Calculated properties

We ran DFT-r2SCAN on BaGa2PH2 (space group Cm) and found that its formation energy is -0.52 eV atom⁻¹. When SrCa7Pd2 (space group Fm-3m, no. 225) (compare: unasked) is calculated with BEEF-vdW, the E_f (BEEF-vdW) is -0.314 eV atom⁻¹ and the formation energy uncertainty from the BEEF-vdW ensemble is 0.113 eV atom⁻¹. We ran DFT-r2SCAN on NiRuIr2 (space group I4/mmm, no. 139) and found that its formation energy is 0.03 eV atom⁻¹. We ran r2SCAN+rVV10 on Tl2UO4 (space group P-3m1, no. 164) (temperature: 300) and found that its highest directional κ_L at 300 K (r2SCAN+vdW) is 2.5 W/(m·K), its isotope-pure κ_ph at T = 300 K, averaged over directions (BTE, r2SCAN) is 1.94 W/(m·K), its mean relative phonon linewidth at 300 K (dispersion-corrected r2SCAN) is 6.2 %, its r2SCAN BTE coherent share of κ_lat at 300 K is 13 %, its τ_4ph⁻¹/τ_tot⁻¹ for heat-carrying modes (r2SCAN-BTE, T = 300 K) is 14 % and its cutoff MFP giving half of the total lattice thermal conductivity at 300 K by the BTE with the r2SCAN meta-GGA is 4.5 nm. We ran PET-OMat, anharmonic (SCPH), static frequency at 300 K, on a structure that the potential relaxed and DFT didn't on Y4O4TeSe (space group P4/mmm, no. 123) (temperature: 300) and found that its static frequency of the lowest Γ-point optical phonon at 300 K from SCPH with a machine-learned potential is 25 cm⁻¹. We ran r2SCAN+rVV10 on La2Cl3 (space group I4/mmm, no. 139) and found that its atomic volume is 24.4 A^3/atom. When ZrGeTe4 (space group Cmc2_1, no. 36) is calculated with HSE06+D3, the atomic volume is 27.3 A^3/atom. As measured, it has a volume of 29.04 Å³/atom (150 K, diffraction). We ran DFT-r2SCAN on ZnPt(CN)4 (space group Cccm, no. 66) (remark: without LO-TO splitting) and found that its highest-frequency Γ mode without LO–TO splitting is 2281 cm⁻¹. When CsNbMoO6 (space group Ima2, no. 46) is calculated with DFT-r2SCAN, the high-frequency dielectric constant ε_∞ is 4.71, the frequency of the lowest-lying optic mode at the zone centre is 41 cm⁻¹, the top of the phonon spectrum at Γ with the LO–TO correction applied is 946 cm⁻¹ and the average frequency of the IR-active modes is 93 cm⁻¹. When parascandolaite (KMgF3) is calculated with rev-vdW-DF2, the computed E_g is 7.16 eV. When TaNb2InC2 (space group R3m, no. 160) is calculated with r2SCAN, from the Fermi surface, the average Drude plasma frequency is 1.96 eV. We ran DFT-PBEsol on RbRh2Sb2 (space group I4/mmm, no. 139) and found that its λ × mean-squared phonon energy is 50 meV² and its Allen–Dynes logarithmic average frequency is 10.5 meV. When Li3ScF6 (space group P321) is calculated with DFT-r2SCAN, the density is 2.90 g cm⁻³, the energy above the lowest-energy combination of other phases is 29 meV per atom and the energy of cohesion is 4.99 eV atom⁻¹. When CsSnIF2 (space group Cm, no. 8) is calculated with DFT-r2SCAN, the atomic volume is 31.9 A^3/atom. We ran r2SCAN+rVV10 on TlI3 (space group R-3m) and found that its ε_s is 16.6. We ran PBEsol with the coupling to phonons on antiperovskite La3SnC and found that its electronic heat capacity coefficient γ_el is 10.75 mJ/(mol K²). We ran DFT-r2SCAN on BaGe2P2 (space group P42mc) and found that its net magnetic moment μ is 0.00 μB per atom. We ran DFT-r2SCAN on monoclinic Ga2S3 (space group Cc, no. 9) and found that its high-frequency dielectric constant ε_∞ is 5.57. In the lab, Ga2S3 (γ, F-43m) shows an electronic permittivity of 5.8 (298 K, infrared reflectivity). We ran r2SCAN+rVV10 on MgMoO4 (space group C2/c, no. 15) and found that its formation energy is -2.45 eV atom⁻¹. As measured, MgMoO4 (monoclinic, C2/m) has a formation enthalpy of -1400.4 kJ/mol (298 K). When SrCdSn2O6 (space group R3) is calculated with DFT-HSE06, the atomic volume is 12.8 A^3/atom. We ran r2SCAN+rVV10 on Pb(IO3)F (space group Pca21) and found that its computed minimum direct band gap is 3.61 eV. We ran r2SCAN+rVV10 on Rb3Sn2Br9 (space group P3m1, no. 156) and found that its atomic volume is 34.6 A^3/atom. We ran HSE06, on the structure from r2SCAN, of the electrons alone, at long wavelengths on Lu3GaZr2F20 (space group P1) and found that its HSE06 refractive index is 1.430 and its Δn (HSE06) is 0.027. We ran full matrix elements in PBEsol, on HSE06's bands on CsYO2 (space group R-3m, no. 166) (carriers: electrons) and found that its electron mobility calculated with full electron–phonon matrix elements is 65 cm²/Vs. We ran the learned potential PET-MAD, at its own relaxed structure and not DFT's on IrSn (space group P2_13, no. 198) and found that its equilibrium volume predicted by a machine-learned interatomic potential is 17.25 A^3/atom, its MLFF-predicted E_form after MLFF relaxation is -0.057 eV atom⁻¹ and its ML-potential decomposition energy (negative if stable, all structures relaxed with the same potential) is 186 meV per atom. Measurements on IrSn (P63/mmc) find a volume of 19.05 Å³/atom (diffraction). When LuHSe (space group P6_3/mmc, no. 194) (carriers: holes) is calculated with full matrix elements in PBEsol, on HSE06's bands, the hole mobility calculated with full matrix elements is 250 cm²/Vs. We ran DFT-r2SCAN on Ge2AsP3 (space group Pnma, no. 62) and found that its atomic volume is 23.9 A^3/atom. We ran DD-r2SCANH with spin-orbit coupling on RbLaSe2 (space group R-3m, no. 166) and found that its computed E_g is 3.56 eV. When NaI (space group P6_3/mmc, no. 194) is calculated with r2SCAN+rVV10, the atomic volume is 32.7 A^3/atom. As measured, NaI (Fm-3m) has a volume of 33.90 Å³/atom (diffraction). When Al2O3 (space group Cmc2_1, no. 36) is calculated with DFT-r2SCAN (remark: without LO-TO splitting), the highest-frequency Γ mode without LO–TO splitting is 921 cm⁻¹. In experiments on Al2O3 (corundum, R-3c), the highest zone-centre phonon is 751 cm⁻¹ (ceramic, Raman backscattering). When NaBaCeSbO6 (space group F-43m, no. 216) is calculated with r2SCAN+rVV10, the density is 5.84 g cm⁻³, the energy above the lowest-energy combination of other phases is 66 meV per atom and the energy of cohesion is 5.43 eV atom⁻¹. When Lu3Pd3Bi2As (space group P-62m, no. 189) is calculated with PBEsol, at 300 K with vibrations, the V(300 K) from PBEsol including phonons is 20.96 A^3/atom.